Simulation summary

compound; space group; functional; result; experiment
thallium mercury uranium chloride TlHg2UCl6; Fm-3m; r2SCAN+U; "energy above hull 147 meV/atom; density 4.72 g/cm³"; -
strontium iron zirconium oxide Sr2FeZrO6; Fm-3m; r2SCAN+U; "plasma frequency 2.64 eV; rms Fermi velocity 5.11 ×10⁵ m/s; resistivity times mean free path 36.3 ×10⁻¹⁶ Ω m²"; -
Nb-Pt-Al compound NbPt12Al3; P4/mmm; DFT (r2SCAN); "elastic constant (C11) 354 GPa; elastic constant (C12) 199 GPa; elastic constant (C13) 198 GPa; elastic constant (C33) 350 GPa; elastic constant (C44) 116 GPa; elastic constant (C66) 117 GPa"; -
Ti6AlSn; P-6m2; DFT (r2SCAN); formation energy -0.30 eV/atom; -
NiRh9Pt2; P4/mmm; DFT (r2SCAN); "plasma frequency 6.42 eV; rms Fermi velocity 4.20 ×10⁵ m/s; resistivity times mean free path 5.52 ×10⁻¹⁶ Ω m²; lowest plasma frequency 5.82 eV; highest plasma frequency 6.70 eV; resistivity times mean free path along best axis 5.06 ×10⁻¹⁶ Ω m²"; -
Rb6BaBr8; Fm-3m; r2SCAN+rVV10; "mean Bader basin volume (Rb) 29.8 Å³; mean Bader basin volume (Ba) 28.0 Å³; mean Bader basin volume (Br) 47.7 Å³"; -
potassium silver thorium chloride KAgThCl6; P-31c; r2SCAN+rVV10; calculated least direct gap with spin-orbit coupling 3.82 eV; -
lithium lanthanum aluminum hydride Li2LaAlH8; P-1; r2SCAN + SOC; "valence spin splitting 0.00 meV; valence spin splitting coefficient α 0.00 eV Å; conduction spin splitting 0.00 meV; conduction spin splitting coefficient α 0.00 eV Å"; -
radium lead fluoride Ra4PbF10; R-3m; DFT (r2SCAN); "calculated least direct gap 5.48 eV; calculated band gap with spin-orbit coupling 4.95 eV"; -
zinc iron tin oxide ZnFeSnO4; P4122; r2SCAN+U; "calculated least direct gap slope with log volume -1.40 eV; log moment slope with log volume 0.03; hydrostatic bulk modulus 158 GPa"; -
La-Mg-Zn compound LaMg6Zn6; Immm; DFT (r2SCAN); "elastic constant (C11) 102 GPa; elastic constant (C12) 40.5 GPa; elastic constant (C13) 32.0 GPa; elastic constant (C22) 122 GPa; elastic constant (C23) 14.2 GPa; elastic constant (C33) 135 GPa"; -
TiCoNiSn; F-43m; DFT (r2SCAN); bulk modulus 162 GPa; -
AgTaWO6; P-31c; DFT (r2SCAN); "gap slope with pressure -61.8 meV/GPa; calculated gap slope with log volume 3.71 eV; calculated least direct gap slope with log volume 3.59 eV; hydrostatic bulk modulus 60.0 GPa"; -
La7C2Bi3; Cmmm; r2SCAN+rVV10; "band centre from the Fermi level (filled shells, Bi 6s) -10.95 eV; electrons per atom (filled shells, Bi 6p) 3.6; band centre from the Fermi level (filled shells, Bi 6p) -2.58 eV"; -
Ra2La2MgTi3O12; R-3m; DFT (r2SCAN); distance to the next valence band 0.00 eV; -
C6H15BrN2O4; P21; r2SCAN+rVV10; "elastic constant (C44) 10.0 GPa; elastic constant (C55) 2.7 GPa; elastic constant (C66) 2.8 GPa; elastic constant (C15) 2.3 GPa; elastic constant (C25) 0.8 GPa; elastic constant (C35) 1.4 GPa"; -
scandium iron boride Sc3Fe7B2; R-3m; DFT (r2SCAN); "states at the Fermi level per eV per atom of its element (Sc 3d) 0.26; states at the Fermi level per eV per atom of its element (Fe 3d) 0.38; states at the Fermi level per eV per atom of its element (B 2p) 0.21"; -
C20H20N4O18Tb2; P-1; r2SCAN+rVV10; "electrons per atom (filled shells, N 2p) 3.7; band centre from the valence band top (filled shells, N 2p) -5.10 eV; electrons per atom (filled shells, H 1s) 0.5; band centre from the valence band top (filled shells, H 1s) -7.04 eV; electrons per atom (filled shells, Tb 5d) 1.2; band centre from the valence band top (filled shells, Tb 5d) -4.65 eV"; -
C26H20N2O2S4; P-1; r2SCAN+rVV10; "quadrupole coupling size (N) 3.10 MHz; highest NQR line (N) 2.37 MHz"; -
lead indium titanium bromide PbInTiBr6; P1; hybrid DFT (HSE06); calculated band gap 2.21 eV; -
Sc-Mg-Ni compound ScMgNi; I4mm; DFT (r2SCAN); "permittivity at 633 nm (ε1) -1.3; permittivity at 633 nm (ε2) 11"; -
Cs4B2S5; Cm; r2SCAN+rVV10; distance to the next valence band 0.43 eV; -
Ag3Al4; R3m; DFT (r2SCAN); "reflectance (450 nm) 83 %; reflectance (550 nm) 82 %; reflectance (633 nm) 80 %; reflectance (650 nm) 81 %"; -
ZnSeBr; P2/m; r2SCAN+rVV10; "hole mass (along b) 0.26 m_e; hole mass (at 3° from [101]) 1.5 m_e; hole mass (at 5° from [10−1]) 4.4 m_e"; -
Ca-Y-Ag compound CaY2Ag3; P-3m1; DFT (r2SCAN); "wavelength (dip in reflectance) 600 nm; reflectance (dip in reflectance) 36 %"; -
Ti-Ta-Mn compound TiTaMn4; F-43m; DFT (r2SCAN); "largest spin moment within a sphere 2.23 μB; best other order less best altermagnet -17 meV per magnetic atom"; -
scheelite-type yttrium orthovanadate; -; GW (G0W0 from r2SCAN); "calculated least direct gap 4.80 eV; quasiparticle weight at valence top 0.74; quasiparticle weight at conduction bottom 0.74; calculated band gap with spin-orbit coupling 4.80 eV; calculated least direct gap with spin-orbit coupling 4.80 eV"; "YVO4 (I41/amd): band gap = 3.5 eV; YVO4 (zircon, I41/amd): band gap = 3.8 eV (single crystal, optical absorption and reflectance)"
neodymium iridium boride NdIr2B2; Fddd; DFT (r2SCAN); "nearest neighbours (Ir–B) 2.08 Å; nearest neighbours (Nd–B) 3.01 Å"; -
cesium potassium tin fluoride CsKSnF4; I4mm; r2SCAN+rVV10; "energy above hull 75 meV/atom; cohesive energy 3.99 eV/atom; density 3.97 g/cm³; formation energy with spin-orbit coupling -2.743 eV/atom"; -
silver ruthenium fluoride Ag6RuF12; R-3; DFT (r2SCAN); bulk modulus 49 GPa; -
barium calcium silver arsenide BaCaAg2As2; P-3m1; r2SCAN+rVV10; volume 24.4 Å³/atom; -
Sc4C2TeSe; P-6m2; DFT (r2SCAN); "electrons per atom (filled shells, Sc 3d) 1.7; band centre from the Fermi level (filled shells, Sc 3d) -2.89 eV; electrons per atom (filled shells, C 2p) 3.6; band centre from the Fermi level (filled shells, C 2p) -2.15 eV; electrons per atom (filled shells, Te 5s) 1.7; band centre from the Fermi level (filled shells, Te 5s) -11.82 eV"; -